Simulation summary

cubic CsKTeCl₆ in No. 216 by revPBE+D3 → hole conductivity effective mass (directional harmonic mean) 2.295 m₀, VRH shear modulus G 10.07 GPa, Hill-averaged Young's modulus 25.61 GPa, highest Gamma-point phonon wavenumber of the calculated cell 282.2 1/cm
monoclinic Bi₂Sb₂STe₅ in No. 6 by r2SCAN+D3(BJ) → hole conductivity effective mass (directional harmonic mean) 0.102 m₀
rhombohedral InAlGa₂O₆ in No. 146 by PBE+D3 (remark: doubtful) → hole conductivity effective mass (directional harmonic mean) 1.596 m₀
hexagonal WS₂ in No. 194 by DFT-PBE → hole conductivity effective mass (directional harmonic mean) 0.628 m₀; vs measured: WS2 (single layer, P63/mmc): hole mass = 0.4 m_e (monolayer, film, 110 K, ARPES)
HfZr2Si3O12 in P2 by revPBE → hole conductivity effective mass (directional harmonic mean) 2.442 m₀
Sb2S3 in R-3m, sheet, 2 layers by DFT (LDA) → hole conductivity effective mass (directional harmonic mean) 0.904 m₀
orthorhombic GeS, two-dimensional structure, thickness of 4 layers by DFT (r2SCAN) → hole conductivity effective mass (directional harmonic mean) 0.417 m₀
monoclinic ScAlB₂N₄ in No. 6 by AM05 → hole conductivity effective mass (directional harmonic mean) 1.274 m₀
MoWSe₃Te, two-dimensional structure by DFT-PBE → hole conductivity effective mass (directional harmonic mean) 0.541 m₀
hexagonal BN in No. 187, two-dimensional structure, 1 layer thick by DFT (LDA) → hole conductivity effective mass (directional harmonic mean) 0.622 m₀
monoclinic PbGeBr₂I₂ in No. 10 by DFT (LDA) (remark: doubtful) → hole conductivity effective mass (directional harmonic mean) 0.524 m₀
tetragonal SrCaPb₂Ti₄O₁₂ in No. 139 by DFT-PBE (remark: doubtful) → hole conductivity effective mass (directional harmonic mean) 1.488 m₀
cubic BaSrTi₂O₆ in No. 225 by DFT-PBEsol (remark: doubtful) → hole conductivity effective mass (directional harmonic mean) 1.126 m₀
SiGeC2O8 in P1 by rev-vdW-DF2 (remark: doubtful) → hole conductivity effective mass (directional harmonic mean) 4.629 m₀
Sb6STe8 in C2/m, sheet, 2 layers by PBE+D3(BJ) → hole conductivity effective mass (directional harmonic mean) 0.221 m₀
orthorhombic Y₄O₄TeSe in No. 65 by DFT (LDA) → hole conductivity effective mass (directional harmonic mean) 0.477 m₀
monoclinic YTaBr₈ in No. 3 by PBE+D3(BJ) (remark: doubtful) → hole conductivity effective mass (directional harmonic mean) 1.557 m₀
monoclinic Sn₃Ge₆Se₂S₄Te₃ in No. 8 by GLLB-SC (remark: doubtful) → hole conductivity effective mass (directional harmonic mean) 0.155 m₀
orthorhombic CsO in No. 71 by DFT (r2SCAN) → hole conductivity effective mass (directional harmonic mean) 1.693 m₀
monoclinic ZrSn₂S₆ in No. 12 by rev-vdW-DF2 → hole conductivity effective mass (directional harmonic mean) 0.468 m₀
trigonal Mg₄H₂O₅ in No. 164 by DFT (LDA) → hole conductivity effective mass (directional harmonic mean) 1.057 m₀
CsH2AsO4 in P21/m by DFT (r2SCAN) (remark: doubtful) → hole conductivity effective mass (directional harmonic mean) 5.565 m₀
In2SeS in P63mc, sheet, 3 layers by DFT (r2SCAN) → hole conductivity effective mass (directional harmonic mean) 4.152 m₀
CuInW2O8 in C2/c by DFT (LDA) → hole conductivity effective mass (directional harmonic mean) 1.710 m₀
PbCd5SeS4Te in Cm by DFT-PBE → hole conductivity effective mass (directional harmonic mean) 1.845 m₀, PbCd₅Se₅Te–PbCd₅S₅Te mixing energy (Cm endmembers as reference) 2.219 meV per atom
trigonal ZrPI in No. 156 by DFT (LDA) → hole conductivity effective mass (directional harmonic mean) 0.746 m₀, VRH shear modulus G 25.20 GPa, Hill-averaged Young's modulus 60.78 GPa, second-order elastic constant C11 99.93 GPa, second-order elastic constant C12 22.21 GPa
orthorhombic SnMgO₂ in No. 39, two-dimensional structure, thickness of 2 layers by DFT (LDA) (remark: doubtful: the cell isn't fully relaxed) → hole conductivity effective mass (directional harmonic mean) 0.938 m₀
monoclinic Ge₂SSe in No. 6, two-dimensional structure, 1 layer thick by GLLB-SC → hole conductivity effective mass (directional harmonic mean) 0.320 m₀
cubic CsRbSnCl₆ in No. 216 by DFT-PBEsol (remark: doubtful) → hole conductivity effective mass (directional harmonic mean) 1.540 m₀
spinel CdIn₂O₄ by DFT-PBEsol (remark: doubtful) → hole conductivity effective mass (directional harmonic mean) 1.740 m₀
InAlGa3N5 in P2/m by DFT-PBEsol (remark: doubtful) → hole conductivity effective mass (directional harmonic mean) 0.673 m₀
rhombohedral PbSnSTe in No. 160 by DFT (r2SCAN) (remark: doubtful) → hole conductivity effective mass (directional harmonic mean) 0.125 m₀